We ran GFN1-xTB (tight binding) on monoclinic AlBGaInP₄ (Pm, No. 6) and found that its volume is 20 Å3/atom. We ran LAK on the (010) surface plane of zuktamrurite (iron diphosphide) (8.4 Å thick) (remark: doubtful: the gap is so narrow that the bands may be crossed or inverted) and found that its theoretical direct band gap is 0.654 eV. When MoSi3C4 (P3m1) is calculated with GGA-PBE, the theoretical band gap is 0.0 eV. When monoclinic GaIn₃SSe₃ (Pm, No. 6) is calculated with PBE+D3(BJ), the volume is 27 Å3/atom. We ran GGA-PBE on the (110) surface plane of orthorhombic FeNi₂Zn (Pmmm, No. 47) (4.1 Å thick) and found that its total magnetic moment per atom is 1.0 μB per atom. We ran PET-MAD-S 1.6 (machine-learned potential) on zinc-blende CdS (F-43m) and found that its volume is 25 Å3/atom. In the lab, it shows a volume of 24.81 Å³/atom (diffraction). When CrP (P63/mmc) is calculated with DFT-LDA, the N(E) within ~0.2 eV of EF is 0.591 states/eV per atom and the Fermi velocity averaged over the Fermi surface is 3.622 10⁵ m/s. We ran GGA-PBEsol on the (11-20) surface plane of trigonal AlAs₄In₂Sc (P3m1, No. 156) (6.3 Å thick) and found that its theoretical direct band gap is 0.956 eV. When the (010) surface plane of orthorhombic Fe₃Ni₂ (Fmmm, No. 69) (3.8 Å thick) is calculated with GGA-PBEsol, the average distance from each atom to its closest neighbor is 2.364 angstrom, the film thickness measured between the outermost atomic centers is 1.851 angstrom and the smallest interatomic separation is 2.323 angstrom. When the (11-20) surface plane of hexagonal barium disilicide (P6/mmm, No. 191) (4.1 Å thick) is calculated with PBE+D3, the N(E) within ~0.2 eV of EF is 0.368 states/eV per atom. We ran GGA-PBEsol on the (11-20) surface plane of rhombohedral Co₂NiPd (R-3m, No. 166) (5.1 Å thick) and found that its E_surf is 2.3 J/m2. When the (100) surface of SnBi (I-4m2) (12.4 Å film) is calculated with r2SCAN meta-GGA, the work function is 4.1 eV.